Benchmark for Sr2FeTaO6 (P21/c)

Volume: calculated: r2SCAN+U 12.53 Å³/atom; r²SCAN 12.51 Å³/atom | experiment: 12.57 Å³/atom (diffraction)